DFT results

Within DFT (PBEsol), zinc cadmium phosphide (Zn₃CdP₈) (C222, No. 21) is found to have an atomic volume of 19 Å3/atom.
aluminum scandium indium nitride (AlSc₂InN₄) (P2/m, No. 10) was studied in PET-MAD-S 1.6 (machine-learned potential), where its atomic volume equals 11 Å3/atom.
Measurements on CuGaSe2 (I-42d) find a volume of 21.76 Å³/atom (293 K, diffraction). Within DFT (PBEsol), CuGaSe₂ (CGSe) (P-4m2, No. 115) is found to have an atomic volume of 21 Å3/atom.
Within DFT (PBEsol), yttrium scandium nitride (Y₂Sc₅N₇) (C2/m, No. 12) is found to have an atomic volume of 12 Å3/atom.
Within DFT (PBEsol), lithium molybdenum carbide (LiMoC₂) (R-3m, No. 166) is found to have an atomic volume of 10 Å3/atom.
In experiments on NbC (Fm-3m), the volume is 11.16 Å³/atom (diffraction). rock-salt niobium(IV) carbide (Fm-3m, No. 225) was studied in DFT (PBE), where its atomic volume equals 11 Å3/atom.
Within PET-MAD-S 1.6 (machine-learned potential), calcium hafnium telluride (CaHfTe₃) (Pnma, No. 62) is found to have an atomic volume of 31 Å3/atom.
Within PET-OMAD-S+D3(BJ) (machine-learned potential), GaSc₃B₂N₆ (Cm, No. 8) is found to have an atomic volume of 10 Å3/atom.
ruthenium nickel germanide (RuNiGe₂) (P4/mmm, No. 123) was studied in PET-OMat-S (machine-learned potential), where its atomic volume equals 14 Å3/atom.
Within PET-OMat-S (machine-learned potential), SiGeC₂ (Cm, No. 8) is found to have an atomic volume of 11 Å3/atom.
intermetallic Ag₂CuSn (Pmn2₁, No. 31) was studied in PET-MAD-S 1.6 (machine-learned potential), where its atomic volume equals 17 Å3/atom.
Experimentally, BaGeF6 (R-3m) has a volume of 13.63 Å³/atom (diffraction). Within PBE+D3, BaGeF₆ (barium fluorogermanate) (R-3m, No. 166) is found to have an atomic volume of 15 Å3/atom.